| crystal | symmetry | case | method | result | experiment |
|---|---|---|---|---|---|
| Ti3RuOs2 | #164 | - | DFT (LDA) | V/N 14.0 Å³/atom | - |
| Nb3W3Al2 | #155 | - | DFT (r2SCAN) | V/N 16.3 Å³/atom | - |
| rutile OsO2 | - | ε_biax = +3% in the (001) plane, all other strains zero | DFT (r2SCAN) | average DOS within approximately ±0.2 eV of the Fermi level 0.450 states/eV per atom; polarization-averaged intraband plasma energy 3.228 eV; ωp (basal plane) 3.311 eV; unscreened plasma frequency along c 3.054 eV; direction-averaged ρλ 17.17 10⁻¹⁶ Ω m²; bulk resistivity × MFP, basal plane 16.34 10⁻¹⁶ Ω m² | - |
| K4CdSb2 | R-3m | - | LAK | calculated Eg 1.07 eV | - |
| cubic perovskite RbMgF3 | - | - | HSE06@PBE | calculated Eg 9.53 eV | - |
| hexagonal close-packed Y | - | - | AM05 | average DOS within approximately ±0.2 eV of the Fermi level 1.936 states/eV per atom; Fermi velocity averaged over the Fermi surface 2.663 10⁵ m/s | - |
| tetragonal ZnF2 | - | under 8 GPa pressure | DFT (PBEsol) | cell length a 4.591 Å; c-axis length 3.101 Å; density 5.252 g/cm^3; average nearest-neighbor distance 1.965 Å; minimum distance from F to its nearest neighbors 1.965 Å; distance from fluorine to the furthest atom in its first coordination sphere 2.011 Å | ZnF2 (rutile, P42/mnm) at ambient pressure: a = 4.72, c = 3.14 Å, density 4.96 g/cm³ (X-ray) |
| zinc-blende CdS | F-43m | +3.6% uniaxial strain along [111] | DFT (PBEsol) | cell length a 5.862 Å; density 4.772 g/cm^3; average nearest-neighbor distance 2.535 Å; minimum distance from S to its nearest neighbors 2.535 Å; distance from sulfur to the furthest atom in its first coordination sphere 2.552 Å; mean strain normal to the load axis -1.097 % | unstrained CdS (F-43m): a = 5.832 Å (X-ray diffraction); unstrained CdS (cubic, F-43m): density 4.82 g/cm³ |